{"formula": "monoclinic K2PbSnO3", "sg": "#5", "case": "+2% biaxial strain in (001), no Poisson relaxation", "xc": "HSE06@PBE", "remark": "doubtful: the step to a band edge, which was taken from another method's bands, may not hold here", "theoretical minimum direct band gap [eV]": 1.977}
{"formula": "quartz (SiO2)", "sg": "#152", "xc": "HSE06@PBE", "theoretical minimum direct band gap [eV]": 7.835, "experiment": "SiO2 (P42/mnm): optical gap = 8.75 eV (single crystal, 290 K, optical absorption threshold)"}